DFT results

## Al3AsSb2 (space group P3m1, trigonal), Te_{As} center (site 1 of 2), Te doping level: 25%
PBEsol results
unit cell dimension a: 4.284 Å
lattice constant c: 20.99 Å
mean dopant-site bond length (CN = 4): 2.697 Å
change in average atomic volume: 2.499 %

## CoAs2 (space group P2_1/c, monoclinic)
PBEsol results
unit cell dimension a: 5.855 Å
b lattice parameter: 5.807 Å
lattice constant c: 5.914 Å
D_calc: 7.687 g/cc
average nearest-neighbor distance: 2.310 Å
conventional unit cell angle β: 116.2 degrees
experimental value: a = 5.911, b = 5.868, c = 5.959 Å (powder, on the paper's own axes), density 7.479 g/cm³ (deformed marcasite, 299 K)

## Al5GaN6 (space group P31m, trigonal), Pb_{Al} center (site 1 of 2), 1 out of 15
PBE results
unit cell dimension a: 5.503 Å
lattice constant c: 5.150 Å
mean dopant-site bond length (CN = 4): 2.255 Å
change in average atomic volume: 4.062 %

## Al3Rh (space group Pm-3m, cubic), Au_{Rh} center, 1 out of 8
PBEsol results
unit cell dimension a: 3.862 Å
mean dopant-site bond length (CN = 12): 2.780 Å
change in average atomic volume: 1.502 %

## VHfO4 (space group Cmmm, orthorhombic)
PBEsol results
unit cell dimension a: 6.527 Å
b lattice parameter: 6.590 Å
lattice constant c: 3.080 Å

## ZrCdN2 (space group R-3m, rhombohedral)
PBEsol results
unit cell dimension a: 3.300 Å
lattice constant c: 15.99 Å
D_calc: 7.652 g/cc
average nearest-neighbor distance: 2.274 Å
shortest interatomic distance: 2.217 Å

## Hg2CdS3 (space group P3m1, trigonal), Ag_{Hg} center (site 1 of 2), 1 out of 8
PBEsol results
unit cell dimension a: 4.130 Å
lattice constant c: 10.12 Å
mean dopant-site bond length (CN = 4): 2.465 Å
change in average atomic volume: -1.483 %

## CuZrSiAs (space group P4/nmm, tetragonal), Ga_{Si} center, Ga doping level: 12.5%
PBEsol results
unit cell dimension a: 3.649 Å
lattice constant c: 9.483 Å
mean dopant-site bond length (CN = 8): 2.716 Å
change in average atomic volume: 0.225 %

## InLiOTe (space group Pmm2, orthorhombic), Sn_{In} center, 1 out of 8
LDA results
unit cell dimension a: 3.742 Å
b lattice parameter: 4.041 Å
lattice constant c: 5.320 Å
mean dopant-site bond length (CN = 2): 2.246 Å
change in average atomic volume: 0.435 %

## Zn3SSeTe (space group P3m1, trigonal)
PBEsol results
unit cell dimension a: 4.024 Å
lattice constant c: 9.866 Å

## BiNa3O4 (space group P2/c, monoclinic), Ag_{Na} center (site 3 of 3), 1 out of 12
r2SCAN results
unit cell dimension a: 5.881 Å
b lattice parameter: 6.657 Å
lattice constant c: 5.684 Å
mean dopant-site bond length (CN = 6): 2.457 Å
change in average atomic volume: 1.311 %

## SiC (space group Pm, monoclinic), B_{C} center (site 2 of 6), 1 out of 12
r2SCAN results
unit cell dimension a: 5.543 Å
b lattice parameter: 3.046 Å
lattice constant c: 7.795 Å
mean dopant-site bond length (CN = 4): 1.938 Å
change in average atomic volume: 0.718 %

## V3Al (space group Pm-3n), Cd substituting for Al, 1 in 8
PBEsol results
unit cell dimension a: 4.770 Å
mean dopant-site bond length (CN = 12): 2.747 Å
change in average atomic volume: 1.018 %

## NbN (space group I4_1md, tetragonal)
r2SCAN results
unit cell dimension a: 2.904 Å
lattice constant c: 10.31 Å

## NiPdGe2 (space group Pmn2_1, orthorhombic)
PBEsol results
unit cell dimension a: 3.515 Å
b lattice parameter: 5.537 Å
lattice constant c: 5.977 Å
D_calc: 8.860 g/cc
average nearest-neighbor distance: 2.405 Å
shortest interatomic distance: 2.397 Å

## 1T-PtSSe
PBE+D3(BJ) results
unit cell dimension a: 3.677 Å
lattice constant c: 4.702 Å
D_calc: 9.232 g/cc
average nearest-neighbor distance: 2.450 Å
average spacing between adjacent layers: 4.702 Å

## NiO (space group Fm-3m, cubic), Li_{Ni} center, Li doping level: 25%
PBEsol results
remark: not the ground state; doubtful
unit cell dimension a: 4.016 Å
change in average atomic volume: -5.761 %

## Ti2PbSrO6 (space group I4mm, tetragonal), Hf_{Ti} center, 1 out of 6
PBE results
unit cell dimension a: 5.599 Å
lattice constant c: 8.304 Å
mean dopant-site bond length (CN = 5): 2.040 Å
change in average atomic volume: 1.258 %

## NiCo2FeB2 (space group Cm, monoclinic), Al_{Fe} center, 1 out of 6
PBEsol results
unit cell dimension a: 6.924 Å
b lattice parameter: 4.183 Å
lattice constant c: 4.946 Å
mean dopant-site bond length (CN = 15): 2.477 Å
change in average atomic volume: 0.443 %

## Sn3SSe5 (space group P3m1)
PBE+D3(BJ) results
unit cell dimension a: 3.805 Å
lattice constant c: 18.10 Å

## Si2CO2 (space group I-4m2, tetragonal)
PBE+D3(BJ) results
unit cell dimension a: 2.944 Å
lattice constant c: 12.39 Å
D_calc: 3.098 g/cc
average nearest-neighbor distance: 1.718 Å
mean Si–neighbor distance (4 nearest neighbors): 1.762 Å

## FeB-type TiSi (space group Pnma, orthorhombic), Bi_{Si} center, 1 out of 16
PBE results
unit cell dimension a: 6.591 Å
b lattice parameter: 3.695 Å
lattice constant c: 5.051 Å
mean dopant-site bond length (CN = 9): 2.760 Å
change in average atomic volume: 3.143 %

## ZnMg7O8 (space group P2/m, monoclinic), Li_{Mg} center (site 3 of 5), Li doping level: 7.14%
PBEsol results
unit cell dimension a: 5.145 Å
b lattice parameter: 2.984 Å
lattice constant c: 9.870 Å
mean dopant-site bond length (CN = 6): 2.141 Å
change in average atomic volume: -0.697 %

## In8P3As5 (space group P2, monoclinic)
r2SCAN results
unit cell dimension a: 8.537 Å
b lattice parameter: 6.025 Å
lattice constant c: 9.533 Å
conventional unit cell angle β: 116.6 degrees

## GaAl5 (space group C2/m)
PBEsol results
unit cell dimension a: 12.41 Å
b lattice parameter: 2.911 Å
lattice constant c: 5.612 Å
D_calc: 3.445 g/cc
average nearest-neighbor distance: 2.796 Å
conventional unit cell angle β: 103.3 degrees

## AgCd (space group Pm-3m)
r2SCAN results
unit cell dimension a: 3.348 Å
D_calc: 9.750 g/cc
average nearest-neighbor distance: 2.899 Å
shortest interatomic distance: 2.899 Å
experimental value: a = 3.33 Å (β', B2, phase below 210 °C)

## Ni3CoSi8 (space group Pm-3m, cubic)
PBEsol results
unit cell dimension a: 5.353 Å

## PbSb2O6-type SrSb2O6
PBEsol results
unit cell dimension a: 5.300 Å
lattice constant c: 5.370 Å
D_calc: 5.429 g/cc
average nearest-neighbor distance: 2.064 Å
mean Sb–neighbor distance (6 nearest neighbors): 2.005 Å
experimental value: a = 5.272, c = 5.366 Å (294 K, diffraction)

## BiTlSe2 (space group R-3m, rhombohedral), Co_{Tl} center, ε_biaxial = +2%, strain plane (0001) in the ordered-cell basis, doping level 1/7
PBEsol results
unit cell dimension a: 4.322 Å
lattice constant c: 20.74 Å
mean dopant-site bond length (CN = 6): 2.599 Å
change in average atomic volume: -4.915 %

## WMoS2Se2 (space group Pm), Sb substituting for Mo (site 2 of 2), 1 in 4
PBE+D3(BJ) results
unit cell dimension a: 5.688 Å
b lattice parameter: 3.289 Å
lattice constant c: 12.36 Å
mean dopant-site bond length (CN = 6): 2.611 Å
change in average atomic volume: 3.691 %

## GaIn2N3 (space group P3m1, trigonal), Pb_{Ga} center (site 1 of 2), 1 out of 6
LDA results
unit cell dimension a: 3.424 Å
lattice constant c: 16.70 Å
mean dopant-site bond length (CN = 4): 2.277 Å
change in average atomic volume: 2.705 %

## A15 Mo3Ge, Ga_{Ge} center, 1 out of 8
r2SCAN results
unit cell dimension a: 4.940 Å
mean dopant-site bond length (CN = 12): 2.763 Å
change in average atomic volume: 0.015 %